Calculated properties

Se₄SnTi in C2/m, ε_biax = +1.2% in the (100) plane by rVV10 → DOS within ~0.2 eV of E_F 0.406 states/eV per atom, strain energy 1.745 meV per atom, avg. in-plane stress (+ = tension) 0.944 GPa
CSi₃Sn in Cm by PET-OMAD-S (machine-learned potential) → bulk modulus B_0 99 GPa
AlNaSe₂ in C2/c, ε_biax = +0.8% in the (001) plane by HISS (remark: without LO-TO splitting) → ω_max(Γ) 439 1/cm
CdPbTe₂ in P3m1 by LDA+SOC (remark: doubtful: it includes the strain energy of another functional's geometry) → ΔH_f -0.20 eV atom⁻¹
ordered Cs₁.₅Na₁.₅P in R3̄m by GGA-PBEsol → elastic constant C13 9.14 GPa, elastic constant C33 26.67 GPa, elastic constant C44 6.19 GPa, Voigt-Reuss-Hill Poisson ratio ν_VRH 0.342, longitudinal sound speed in the polycrystalline material 2.509 km/s, polycrystalline transverse sound velocity 1.228 km/s
CuS₃SnY in P2₁/m by HSEsol → theoretical band gap 1.90 eV
ZrPtGa in P63/mmc by BEEF-vdW → DOS within ~0.2 eV of E_F 0.548 states/eV per atom
Ru₇Ta in P6̄m2 by r²SCAN → room-temperature resistivity 15.8 μΩ cm
In₃S₆Sc₂Y in C2/m by HSE → theoretical E_g^dir 1.738 eV
bismuth tungstate in Aea2, uniaxial strain ε = -0.75% along [010] by SCAN+rVV10 → theoretical band gap 2.47 eV
TaNbPt2 in C2/m, +2.4% biaxial strain in the (001) plane by BEEF-vdW → theoretical band gap 0.00 eV
AsKS₂ in P3̄m1 by r²SCAN → theoretical band gap 1.01 eV
CoMn₂Pt₉ in P3̄m1 by optB88-vdW (remark: not the ground state) → DOS within ~0.4 eV of E_F 1.013 states/eV per atom, electron spin polarization in an energy window around E_F -15.11 %, largest on-site spin moment 3.666 μ_B
Br₂Fr₂IK in C2/m by GGA-PBEsol → static ε_r 6.3
NbNiSi in P6̄2m by HSE → theoretical band gap 0.00 eV
ordered Cs₀.₄Na₀.₆H in C2/m by DD-r2SCANH → theoretical E_g^dir 5.383 eV
Ag₃BaY₂ in P4/mmm by GGA-PBEsol → ρλ figure of merit for c-axis transport 26.61 10⁻¹⁶ Ω m²
Ba₄Pd₄SeTe₃ in Imm2, ε_biax = +2% in the (010) plane by GGA-PBEsol (remark: without LO-TO splitting) → ω_max(Γ) 152 1/cm
ordered Mg₀.₄Zn₀.₆O in Imm2 by r²SCAN → theoretical band gap 1.94 eV [experimental value: Mg0.4Zn0.6O (alloy, wurtzite, P63mc): optical gap 4.35 eV (film, 298 K, direct-gap plot, excitonic edge, barrier layer, optical transmittance)]
In2PbBr6 in R3 by r²SCAN → ΔH_f -1.08 eV atom⁻¹
BaMn₂Sn₂ in I4/mmm, under +0.75% shear between [100] and [001] by GGA-PBEsol (remark: doubtful: a reported test of magnetic order or of stability may not show what is said of it) → minimum optical phonon frequency ω_min at the Γ point (imaginary modes negative) 27.75 1/cm
InN₄Sc₂Y in R3m by TM → average volume per atom 12.5 A^3/atom
HfZrMo2Si2 in I4mm by PET-MAD-S 1.6 (machine-learned potential) → bulk modulus B_0 164 GPa
cubic cesium lead chloride by GGA-PBEsol (remark: doubtful) → theoretical band gap 1.83 eV
rocksalt indium arsenide in Fm3̄m, ε_biax = -1% in the (001) plane by HISS → average volume per atom 22.2 A^3/atom [experimental value: unstrained InAs (F-43m): volume 27.79 Å³/atom (diffraction)]
RbSbSn in P3m1 by PBEsol+D3 → ΔH_f -0.33 eV atom⁻¹
BiSb3O8 in C2, +3% biaxial strain in the (001) plane by HSE → theoretical E_g^dir 3.567 eV
SrCo2GeP in I4mm by GGA-PBEsol → DOS within ~0.2 eV of E_F 0.583 states/eV per atom, G_VRH 47.99 GPa, aggregate Young's modulus Y (VRH) 119.9 GPa, elastic constant C11 187.1 GPa, elastic constant C12 59.20 GPa, elastic constant C13 66.52 GPa
Mn2CoGa in F-43m, +2.4% biaxial strain in the (111) plane by HSE → theoretical band gap 0.00 eV [experimental value: unstrained Mn2CoGa (F-43m): band gap 0 eV (metallic, no gap)]
iron(III) oxide in R3̄c by GGA-PBEsol (remark: doubtful: two programs disagree under PBEsol) → average volume per atom 8.4 A^3/atom [experimental value: volume 10.06 Å³/atom (diffraction)]
Co₃NiV₂ in Cmmm, under 5 GPa pressure by HSE → theoretical band gap 0.00 eV
γ-iron disilicide, ε_biax = +2.4% in the (001) plane by LDA (remark: without LO-TO splitting) → ω_max(Γ) 350 1/cm